DFT results

GGA-PBEsol gives Al₈P₃As₅ (space group Pm) (-3.6% uniaxial strain along [001], other dimensions held) (remark: without LO-TO splitting) an ω_max(Γ) of 456 cm^-1.

LDA gives BiSb7 (space group R3m) a G_Hill of 27.22 GPa, a Young's modulus E in the Hill approximation of 68.34 GPa, an elastic tensor component C11 of 100.6 GPa, an elastic tensor component C12 of 29.40 GPa, an elastic tensor component C13 of 30.67 GPa and an elastic tensor component C33 of 54.25 GPa.

r2SCAN+D3(BJ) gives Ga₄Se₃S (space group P3m1) (-1.5% biaxial strain in the (0001) plane) an εzz (z normal to the (0001) plane) of 0.695 %.

GGA-PBE gives Mg₂Zn₂S₂SeTe (space group P1) (-3% biaxial strain in the (001) plane) a hole effective mass (harmonic mean over directions) of 0.458 m₀, an E_strain of 11.12 meV/atom and an average in-plane stress (σxx + σyy)/2 (tensile > 0) of -2.257 GPa.

LDA gives InAlAsSb (space group P3m1) (+1.5% biaxial strain in the (10-10) plane) a mean atomic volume of 28.5 Å³/atom.

PET-OMat-S (machine-learned potential) gives Ti₃Co₃GeSi₂ (space group P6̄) a G_Hill of 88.97 GPa, a Young's modulus E in the Hill approximation of 227.9 GPa, an elastic tensor component C11 of 276.9 GPa, an elastic tensor component C12 of 106.8 GPa, an elastic tensor component C13 of 133.8 GPa and an elastic tensor component C33 of 258.8 GPa.

GGA-PBEsol gives FePtNi₆ (space group Fm3̄m) (+2% biaxial strain in the (111) plane) a magnetic moment per atom of 0.87 Bohr magnetons per atom.

GGA-PBEsol predicts that Sn₃SSeTe (space group I4mm) (-1% biaxial strain in the (100) plane) has a mean atomic volume of 27.0 Å³/atom.

LDA predicts that ZrWC (space group P3m1) has a density of states N(E) averaged over approximately EF ± 0.2 eV of 0.588 states/eV per atom and a ⟨vF⟩ of 2.051 10⁵ m/s.

r²SCAN gives In₂Ga₅As₇ (space group P1) (+1.2% biaxial strain in the (100) plane) a largest As–ligand distance in the first coordination shell of 2.643 Å and an εzz (z normal to the (100) plane) of -0.714 %.

GGA-PBEsol predicts that L12 Ag₃Au (space group Pm3̄m) (remark: without LO-TO splitting) has an ω_max(Γ) of 174 cm^-1.

r²SCAN gives TaWC2 (space group P4/mmm) a mean atomic volume of 10.8 Å³/atom.

PET-OMat-S+D3(BJ) (machine-learned potential) predicts that SnGeSb₄Te₈ (space group Cm) (+2.4% biaxial strain in the (001) plane, other dimensions held) has an E_strain of 10.87 meV/atom and an average in-plane stress (σxx + σyy)/2 (tensile > 0) of 2.090 GPa.

GGA-PBEsol gives CuAl (space group Pm3̄m) a mean atomic volume of 12.9 Å³/atom. Experimentally, CuAl (C2/m) has a volume of 14.03 Å³/atom (diffraction).

r²SCAN predicts that Ta₂V₃Si (space group P6₃/mmc) (+1.5% biaxial strain in the (0001) plane) has an a-axis lattice constant of 4.995 Å, a c-axis length of 8.246 Å, a D_calc of 10.12 g/cm3, a mean nearest-neighbour distance of 2.612 Å, a shortest Ta–X distance (X in the first shell) of 2.922 Å and a largest Ta–ligand distance in the first coordination shell of 3.117 Å.

MS2 predicts that MgSiN2 (space group P-6m2) (on the lattice of MgGeN2) (remark: doubtful) has a density of states N(E) averaged over approximately EF ± 0.2 eV of 0.031 states/eV per atom.

GGA-PBE predicts that PdPb₂ (space group I4/mcm) (-1% biaxial strain in the (001) plane) has a density of states N(E) averaged over approximately EF ± 0.2 eV of 0.518 states/eV per atom, an E_strain of 1.773 meV/atom and an average in-plane stress (σxx + σyy)/2 (tensile > 0) of -1.077 GPa.

GGA-PBE gives LaCuOTe (space group P4/nmm) (+6.75% shear strain between [110] and [001]) a hole effective mass (harmonic mean over directions) of 0.463 m₀, an E_strain of 4.299 meV/atom and a τ_shear of 1.410 GPa.

TPSS predicts that Cd₂SnZnO₄ (space group Pm) (remark: doubtful: the gap is so narrow that the bands may be crossed or inverted) has a theoretical band gap of 0.03 eV.

MACE-MPA-0+D3(BJ) (machine-learned potential) predicts that LiHV₂O₆ (space group R3) (at 1.5 GPa) has a mean atomic volume of 8.8 Å³/atom.

LDA gives In4GaP5 (space group Cm) (-1.5% biaxial strain in the (010) plane) an a-axis lattice constant of 13.26 Å, a b lattice parameter of 4.103 Å, a c-axis length of 9.805 Å, a D_calc of 4.885 g/cm3, a mean nearest-neighbour distance of 2.434 Å and a shortest In–X distance (X in the first shell) of 2.494 Å.

GGA-PBEsol predicts that BaPbHf2O6 (space group P4/mmm) (+1.6% biaxial strain in the (001) plane, other dimensions held) (remark: doubtful) has a hole effective mass (harmonic mean over directions) of 1.504 m₀.

r2SCAN+rVV10 gives PtSeTe (space group P3m1) (at 0.5 GPa) a density of states N(E) averaged over approximately EF ± 0.2 eV of 0.291 states/eV per atom and a ⟨vF⟩ of 5.061 10⁵ m/s.

GGA-PBE gives 10H-ZnS (space group P6₃mc) (+3% biaxial strain in the (10-10) plane, other dimensions held) an electron effective mass of 0.16 m₀. Experiment gives unstrained ZnS (phase not stated) an electron mass of 0.27 m_e.

MACE-MPA-0 (machine-learned potential) predicts that SnGe (space group P6₃mc) (-2.4% uniaxial strain along [0001]) has a mean atomic volume of 28.3 Å³/atom.

AM05 gives ZrSF₂ (space group P4/mmm) a K0 of 89 GPa.

MACE-MPA-0 (machine-learned potential) gives Ni3Cu3Sn2 (space group R-3m) (at 5 GPa) a mean atomic volume of 13.2 Å³/atom.

vdW-DF-cx predicts that W₃MoS₈ (space group P6̄m2) (-1.5% biaxial strain in the (0001) plane) has a theoretical band gap of 0.89 eV. In the lab, Mo0.25W0.75S2 (alloy, P63/mmc) shows a band gap of 2.27 eV (1 layer, 300 K, scanning tunnelling spectroscopy).

WC predicts that Li2TaNbO6 (space group C2) (+1.5% uniaxial strain along [010], other dimensions held) (remark: doubtful) has a hole effective mass (harmonic mean over directions) of 1.462 m₀.

GGA-PBE predicts that Ag₂MnGeSe₄ (space group I4̄2m) (on the lattice of Ag2MnGeTe4) has a magnetic moment per atom of 0.62 Bohr magnetons per atom.

SevenNet-0 (machine-learned potential) gives skutterudite CoAs₃ (space group Im3̄) a ΔEf of -0.29 eV/atom.

GGA-PBE gives CdInAlO₄ (space group R3m) (+1% uniaxial strain along [0001]) (remark: doubtful: the differences between the cells may be largely numerical noise or rounding) an electron effective mass of 0.21 m₀.